Crystal & Symmetry & Case & Functional & Remark & Result & observed \\
\hline
monoclinic Sn$_5$BiSe$_6$ & C2/m & - & vdW-DF-C09 & doubtful: it includes the strain energy of another functional's geometry & formation energy from the elements -0.5 eV per atom & - \\
orthorhombic CsMnO4 & Pnma & (001) surface, 7.9 Å film & r2SCAN meta-GGA & - & IP 7.5 eV & - \\
rhombohedral Nb$_3$W & R$\bar{3}$m & (0001)-oriented surface, 4.6 Å film & SCAN+rVV10 & - & E$_{vac}$ − E$_F$ 3.7 eV & - \\
monoclinic ScInGaN$_3$ & C2/m & neutral nitrogen vacancy (VN) (next to 3 Ga, 1 In and 2 Sc), 24-atom cell, from the pure elements & HSE06 hybrid DFT & doubtful: it includes the strain energy of another functional's geometry & E$_{form}$ 2.7 eV & - \\
hexagonal CaAuAl & P$\bar{6}$2m & - & DFT-LDA & doubtful: it includes the strain energy of another functional's geometry & formation energy from the elements -0.7 eV per atom & - \\
Mg2PN3 & Cmc21 & Ir substituting for Mg, 1 in 12 & HISS & - & calculated widest DOS gap near the Fermi level E$_F$ 3.166 eV; calculated energy of the lowest unoccupied state relative to the highest occupied state 3.166 eV; total spin moment m$_s$ of the cell 1 μ_B; maximum local spin moment 0.577 μ_B & undoped Mg2PN3 (Cmc21): band gap 5.3 eV (powder, N K-edge X-ray emission and absorption spectroscopy) \\
trigonal HfTi$_2$MoN$_4$ & P$\bar{3}$m1 & - & DFT (PBEsol) & - & cell volume per atom 10 Å³ per atom & - \\
Gd2Ge2O7 & C2/m & (110) surface, 16.6 Å film & HSE06 hybrid DFT & - & maximum local spin moment 6.844 μ_B & - \\
chalcopyrite AgAlSe$_2$ & - & antimony substitutional on selenium (SbSe), 1 in 16 & r²SCAN+D4 & - & calculated energy of the lowest unoccupied state relative to the highest occupied state 0.402 eV & - \\
SrCa3Mg & Pm-3m & Eu substituting for Sr, 1 in 6 & PBEsol+U & - & DOS near E$_F$ (about ±0.4 eV) 1.111 states/eV per atom; spin polarization near the Fermi level 1.16 %; total spin moment m$_s$ of the cell 8.084 μ_B; maximum local spin moment 6.827 μ_B & - \\
trigonal FeMnCo$_2$Ni$_8$ & P$\bar{3}$1m & - & DFT (PBEsol) & - & speed of sound (longitudinal, polycrystalline) 6.196 km/s; v$_t$ (polycrystal) 3.344 km/s; Debye temperature from elastic wave velocities 506.3 K & - \\
hexagonal YScPd & P$\bar{6}$2m & - & DFT (PBEsol) & - & DOS near E$_F$ (about ±0.2 eV) 1.191 states/eV per atom & - \\